First-principles data

According to OFR2, Lu<sub>2</sub>FeIn (P4/mmm, #123) (cell parameters taken from Sc<sub>2</sub>FeIn) has a reflectance R at λ = 589 nm of 47.76 %, a real refractive index (589 nm) of 3.413, an extinction coefficient k at 589 nm of 2.581, a real refractive index (193 nm) of 1.412 and an extinction coefficient k at 193 nm of 2.231. According to PBEsol+SOC, HfNiGe<sub>2</sub> (Pmn2<sub>1</sub>, #31) has a DOS within ~0.2 eV of E<sub>F</sub> of 0.412 states/eV per atom. According to HSE06, 2H-ZnS (under biaxial strain of -3% in the (11-20) plane) has a theoretical bandgap of 3.51 eV. In experiments on unstrained ZnS (2H, P63mc), the band gap is 3.91 eV (2 K, gap at Gamma). At the PET-MAD-S 1.6 (machine-learned potential) level, PbZr5C3Ge3 (P3m1) (remark: without LO-TO splitting) shows a highest phonon wavenumber at q = 0 (without LO–TO splitting) of 636 cm-1. At the HSE12s level, Rh4Ir6NiRu (P-1) shows a theoretical bandgap of 0.00 eV. At the N12-SX level, Cu3AuS2 (R32) (+1.5% uniaxial strain along [0001]) shows a theoretical bandgap of 1.98 eV. At the vdW-DF2 level, InGa<sub>6</sub>As<sub>7</sub> (R3m, #160) (remark: doubtful: it includes the strain energy of another functional's geometry) shows a ΔE<sub>f</sub> of -0.22 eV/atom. At the r²SCAN+D3(BJ) level, ordered Cd<sub>0.5</sub>Zn<sub>0.5</sub>SnO<sub>2</sub> (Imm2, #44) (cell parameters taken from MgSn<sub>2</sub>ZnO<sub>4</sub>) shows a theoretical bandgap of 0.92 eV. At the MACE-MPA-0 (machine-learned potential) level, Ag3PrBi2 (P-3m1) shows a cell volume per atom of 25.0 Å3/atom. According to HSE12, Sr<sub>2</sub>RuS<sub>4</sub> (I4/mmm, #139) (external pressure of 4 GPa) has a theoretical bandgap of 0.00 eV. According to r²SCAN+rVV10, Hf<sub>3</sub>Zr<sub>3</sub>Ge<sub>2</sub>Si (P-62m, #189) (remark: doubtful: it includes the strain energy of another functional's geometry) has a ΔE<sub>f</sub> of -0.72 eV/atom. According to PBEsol, SnPbCd6Se6Te2 (Pm) has a mean distance d<sub>avg</sub> of the 6 nearest atoms from the Cd site of 2.870 Å. According to r2SCAN, Sc5GaTe4 (I4/m) (at 0.5 GPa) has a DOS within ~0.2 eV of E<sub>F</sub> of 0.486 states/eV per atom. According to PBEsol, Rh<sub>2</sub>Co<sub>3</sub> (I4/mmm, #139) has a DOS within ~0.2 eV of E<sub>F</sub> of 1.338 states/eV per atom, a DOS spin polarization near E<sub>F</sub> of -21.79 %, a largest single-site spin moment (m<sub>max</sub>) of 1.657 Bohr magnetons, a magnetocrystalline anisotropy energy E<sub>MCA</sub> (positive favors an easy axis) of -0.074 meV/atom, a uniaxial magnetocrystalline anisotropy constant K<sub>u</sub> (positive for easy axis) of -1.016 MJ/m³ and a M<sub>orb</sub> for the most magnetic atomic species of 0.066 Bohr magnetons. According to rMS-RPBEl, Ag<sub>7</sub>AuCd<sub>2</sub>Sb (Cm, #8) has a theoretical bandgap of 0.00 eV. According to PBEsol, Ti<sub>3</sub>IrCo<sub>2</sub> (P-3m1, #164) (under uniaxial strain of +3% in the [1-100] direction) has a unit-cell edge length a of 4.318 Å, a lattice parameter c of 10.29 Å, a calculated density of 9.279 g/cm^3, a ⟨d<sub>NN</sub>⟩ of 2.528 Å, a distance from iridium to the closest atom in its first coordination shell of 2.598 Å and a longest center-to-vertex distance in the Ir coordination polyhedron of 3.087 Å. According to PET-OMAD-S (machine-learned potential), ordered Sr<sub>5</sub>N<sub>2</sub>Se<sub>0.5</sub>S<sub>1.5</sub> (P1, #1) (under biaxial strain of -2% in the (010) plane) has a cell volume per atom of 24.1 Å3/atom. At the rVV10 level, Ge<sub>2</sub>H<sub>6</sub>O<sub>2</sub>S (Cmcm, #63) shows a theoretical min. direct gap of 2.727 eV. At the BEEF-vdW level, Mg<sub>4</sub>PdHg<sub>2</sub> (R-3m, #166) shows a C<sub>33</sub> of 92.91 GPa, a C<sub>44</sub> of 15.11 GPa, a Poisson's ratio from the Hill-averaged bulk and shear moduli of 0.318, a v<sub>L</sub> (polycrystal) of 3.326 km s⁻¹, a transverse acoustic velocity v<sub>T</sub> in polycrystalline form of 1.719 km s⁻¹ and an elastic Debye temperature θ<sub>D</sub> of 205.7 K. According to PET-OMat-S (machine-learned potential), Ru<sub>2</sub>Ni<sub>3</sub>PtAl<sub>6</sub> (P4/mmm, #123) (remark: without LO-TO splitting) has a highest phonon wavenumber at q = 0 (without LO–TO splitting) of 397 cm-1. According to r2SCAN, Li<sub>7</sub>Cu (Fmmm, #69) has a calculated density of 1.325 g/cm^3, a ⟨d<sub>NN</sub>⟩ of 2.759 Å, a unit-cell edge length a of 5.911 Å, a cell length b of 8.000 Å, a lattice parameter c of 11.88 Å and a mean distance d<sub>avg</sub> of the 12 nearest atoms from the Li site of 2.934 Å. According to PET-OMat-S (machine-learned potential), MnCoC<sub>2</sub> (Pm, #6) has a cell volume per atom of 8.3 Å3/atom. According to GW (G₀W₀@r²SCAN), CTe<sub>2</sub> (P4<sub>2</sub>/mnm, #136) has a theoretical min. direct gap of 2.820 eV. At the GFN1-xTB (tight binding) level, ZrS (F-43m, #216) shows a cell volume per atom of 26.0 Å3/atom. Experimentally, ZrS (P4/nmm) has a volume of 19.88 Å³/atom (diffraction).